AuIrPdTi (I-4m2, No. 119) by PBEsol → direction-averaged resistivity scaling figure of merit (ρ_0λ) 13.52 10⁻¹⁶ Ω m², ρλ perpendicular to the c-axis 17.92 10⁻¹⁶ Ω m², ρλ along the c-axis 9.065 10⁻¹⁶ Ω m², Hill-averaged Poisson ratio 0.330, longitudinal wave velocity of the polycrystalline aggregate 4.816 km/s, polycrystalline shear wave velocity 2.425 km/s
Ni3V (I4/mmm, No. 139), on the lattice of TaNi3 by LAK (remark: doubtful: the average over energy may be far from the value at the Fermi level itself, and can even change the other way) → density of states N(E) averaged over approximately E_F ± 0.2 eV 0.810 states/eV per atom
Ca3SiO (Imma) by HSE06 → formation energy per atom -1.51 eV atom⁻¹
BaCu3 (R-3m, No. 166) by vdW-DF-cx → formation energy per atom -0.03 eV atom⁻¹
CGe3Si8 (P3m1) by PBEsol → elastic tensor component C33 209.2 GPa, elastic tensor component C44 53.94 GPa, Hill-averaged Poisson ratio 0.246, Vickers hardness H_V from an empirical formula 8.518 GPa, longitudinal wave velocity of the polycrystalline aggregate 7.113 km/s, polycrystalline shear wave velocity 4.126 km/s
rhombohedral BaO3Ti (R3m, No. 160), -2.4% uniaxial strain along [1-100], other dimensions held by r2SCAN → ⟨d_NN⟩ 2.069 Å, distance from oxygen to the closest atom in its first coordination shell 1.890 Å, longest O–X distance (X = first-shell neighbor) 1.917 Å
V5Pb (Cmmm) by r2SCAN → ρ_calc 8.614 g cm⁻³, ⟨d_NN⟩ 2.548 Å, lattice parameter a 4.405 Å, lattice parameter b 12.52 Å, c-axis lattice parameter 3.230 Å, Pb-site bond length averaged over the 14 nearest neighbours 2.908 Å
Bi3Sr2 (Immm, No. 71) by WC → calculated VBM–CBM gap 0.00 eV
FLaTe (P63/mmc, No. 194) by PET-MAD-S 1.6 (machine-learned potential) (remark: without LO-TO splitting) → ω_max(Γ) 248 cm⁻¹
CoGe2 (Fm-3m, No. 225), on the lattice of CoSi2 by MACE-MPA-0 (machine-learned potential) → lowest q = 0 optical phonon frequency ν_opt (minus sign if imaginary) 251.6 cm⁻¹
Ba3Bi2 (P-3m1, No. 164) by HISS → V/N 46.7 Å^3/atom
ordered Sr0.5Ca0.5O (P4/mmm, No. 123), at 2 GPa by r2SCAN → calculated lowest direct bandgap 3.815 eV
Ru3SiZn2 (Cmmm, No. 65), on the lattice of Ru3Al2Si by r2SCAN → ⟨d_NN⟩ 2.495 Å, Zn-site bond length averaged over the 14 nearest neighbours 2.741 Å
SnSe (P3m1), +1.2% biaxial strain in the (0001) plane by LDA (remark: doubtful: it relaxed to a cell whose proportions differ from the given one's by over 8%) → strain-induced change in total energy 1.412 meV per atom, average in-plane normal stress (+ tensile, − compressive) 0.677 GPa
MgN2Zr (Pnma, No. 62) by r2SCAN → V/N 13.3 Å^3/atom
D03-ordered AlFe3, +2% biaxial strain in the (001) plane by WC → density of states N(E) averaged over approximately E_F ± 0.2 eV 0.948 states/eV per atom, ⟨v_F⟩ 2.590 10⁵ m/s, spin polarisation in the vicinity of the Fermi level -45.47 %, maximum spin magnetic moment on a single atom 2.387 Bohr magnetons [lab value: unstrained AlFe3 (ordered bcc, Fm-3m): ordered moment = 2.14 μB (for Fe, Fe site with eight Fe neighbours)]
ordered Na0.5K0.5F (R-3m, No. 166) by CAM-B3LYP → calculated VBM–CBM gap 11.29 eV
Ti4InO2S (P-6m2), on the lattice of Ti4InN2S by r2SCAN+rVV10 → density of states N(E) averaged over approximately E_F ± 0.2 eV 0.667 states/eV per atom
RhIr2 (I4/mmm) by r2SCAN → ρ_calc 19.20 g cm⁻³, ⟨d_NN⟩ 2.691 Å, lattice parameter a 2.707 Å, c-axis lattice parameter 11.50 Å, Ir-site bond length averaged over the 12 nearest neighbours 2.704 Å
fluorite-type Cl2Sr, -1.2% biaxial strain in the (111) plane by G0W0+BSE → exciton binding energy (lowest direct state) 0.766 eV, index of refraction at 589 nm (excitons included) 1.793 [lab value: unstrained Cl2Sr (Fm-3m): refractive index = 1.65 (at 589 nm)]
B3N2P (I-4m2), -1.5% biaxial strain in the (110) plane by HSE06 → calculated lowest direct bandgap 2.555 eV
HfZr2TiO8 (Pm), +3% biaxial strain in the (001) plane by r2SCAN → longest O–X distance (X = first-shell neighbor) 2.134 Å, lattice strain Δd/d_0 of the (001) planes -4.690 %
Co7NiTi4 (P2/m, No. 10) by PBEsol → bulk modulus B 228 GPa
SeV (P-6m2, No. 187) by PBEsol → V/N 14.9 Å^3/atom [lab value: SeV (P63/mmc): volume = 16.59 Å³/atom (diffraction)]